Computed values

| Formula | Symmetry | System | Method | Remark | Result | measured |
|---|---|---|---|---|---|---|
| TaIrCoAl | R3m | - | HSE06 | - | largest on-site spin moment 1.814 μB | - |
| KScS2 | P-3m1 | - | HISS | - | lowest optical phonon frequency at Γ (imaginary shown as negative) 98.05 cm^-1 | - |
| orthorhombic Ir2MoTi3 | Cmmm | +1% biaxial strain in the (001) plane | MACE-MPA-0 (machine-learned potential) | - | strain energy Es 2.783 meV atom⁻¹; mean in-plane stress (negative in compression) 2.931 GPa | - |
| triclinic Ca3GeSn2Te6 | P1 | - | PET-MAD-S 1.6 (machine-learned potential) | - | ΔHf -1.05 eV per atom | - |
| tetragonal AgCuHf | I4mm | - | PBEsol | - | bulk modulus K 144 GPa | - |
| Ag2CuAsS4 | I-42m | - | PBEsol | - | bulk modulus K 71 GPa | - |
| tetragonal CuNiY2 | P4/mmm | - | PBEsol | without LO-TO splitting | highest phonon wavenumber at q = 0 (without LO–TO splitting) 183 cm^-1 | - |
| tetragonal La2O5Pd2 | P42/m | +3% shear strain between [001] and [110] | r²SCAN | - | total (electronic + ionic) dielectric constant 17.6 | - |
| tetragonal HfO4Pt | I41md | - | WC | - | calculated band-gap energy 1.08 eV | - |
| tetragonal Ca2KP2Rb | P4mm | - | PBEsol | - | calculated Eg^dir 1.819 eV | - |
| orthorhombic ordered Ge0.125Si0.875 | Amm2 | - | HSE06 | - | calculated Eg^dir 1.205 eV | - |
| tetragonal C5TaTi4 | I4/m | - | PET-OMAD-S (machine-learned potential) | - | bulk modulus K 258 GPa | - |
| orthorhombic BrGaH | Immm | - | PBEsol | - | mean high-frequency relative permittivity 4.931; orientationally averaged refractive index in the long-wavelength limit 2.221 | - |
| Sc2ZnGeN4 | I-4 | - | PBEsol | - | cell volume per atom 12.7 Å³ per atom | - |
| tetragonal Hg2MgS4Zn | I-42m | - | PBEsol0+SOC | - | cell volume per atom 22.6 Å³ per atom | - |
| trigonal AgCl6RbSn | P312 | - | PBEsol | - | cell volume per atom 31.3 Å³ per atom | - |
| trigonal InMg2Y3 | P-3m1 | - | r2SCAN+D3(BJ)-ATM | - | ΔHf -0.34 eV per atom | - |
| rhombohedral Cl3NaNi | R-3 | - | MACE-MPA-0 (machine-learned potential) | - | cell volume per atom 22.1 Å³ per atom | - |
| Hf2GaPb3 | P-4m2 | at 3 GPa | r²SCAN | - | lowest optical phonon frequency at Γ (imaginary shown as negative) 29.37 cm^-1 | - |
| half-Heusler CoSbTi | - | -3% uniaxial strain along [110] | PET-OMAD-S (machine-learned potential) | - | cell volume per atom 16.2 Å³ per atom | - |
| cubic Si | Ia-3 | -2% biaxial strain in the (001) plane | PET-OMat-S (machine-learned potential) | - | cell volume per atom 17.9 Å³ per atom | unstrained Si (Ia-3): volume 18.26 Å³/atom (diffraction) |
| Rb2KBr3 | P-3m1 | - | HSE06 | - | lattice parameter a 4.860 Å; c-axis lattice parameter 11.91 Å; density ρ 3.066 g cm⁻³; mean NN distance 3.420 Å | - |
| In2AlP2As | I-4m2 | -1.6% biaxial strain in the (001) plane | M06-SX | - | calculated Eg^dir 1.865 eV | - |
| Sc2MnOs2Sn | P-3m1 | - | PBEsol | - | lowest optical phonon frequency at Γ (imaginary shown as negative) 86.84 cm^-1 | - |
| tetragonal NbSc2Zn | P4/mmm | on the lattice of Sc2ZrZn | r²SCAN | - | DOS near EF (about ±0.2 eV) 0.822 states/eV per atom; mean Fermi velocity ⟨vF⟩ 3.292 10⁵ m/s | - |
| rhombohedral NTi2 | R-3m | on the lattice of Mo2N | PBEsol | - | DOS near EF (about ±0.2 eV) 0.910 states/eV per atom; mean Fermi velocity ⟨vF⟩ 2.677 10⁵ m/s; directionally averaged bare plasma frequency 4.308 eV; Drude plasma frequency for light polarized in the basal plane 4.178 eV; ωp ∥ c 4.557 eV; orientation-averaged ρλ product 8.456 10⁻¹⁶ Ω m² | - |
| cubic Ca3F8Hg | Pm-3m | - | PBEsol | - | ΔHf -3.32 eV per atom | - |
| Al2Te2S | P1 | - | r²SCAN | - | density ρ 3.969 g cm⁻³; mean NN distance 2.438 Å; lattice parameter a 6.865 Å; cell length b 7.026 Å; c-axis lattice parameter 7.064 Å; mean bond length at the Te site for 2-fold coordination 2.594 Å | - |
| monoclinic AlGa3S2Se2 | Pm | - | HSE06+D3 | - | mean bond length at the Ga site for 4-fold coordination 2.420 Å; mean bond length at the Al site for 4-fold coordination 2.383 Å | - |
| tetragonal Ba2IrO4 | I4/mmm | - | TM | - | calculated band-gap energy 0.00 eV | Ba2IrO4 (I4/mmm): band gap 0.11 eV (film, 295 K, optical absorption edge) |
| tetragonal GeNbTa | I4mm | - | rVV10 | - | DOS near EF (about ±0.2 eV) 0.534 states/eV per atom; mean Fermi velocity ⟨vF⟩ 4.717 10⁵ m/s | - |
| rhombohedral BaF6Hf | R-3m | - | r²SCAN | doubtful | mh* (harmonic average over directions) 3.254 m₀ | - |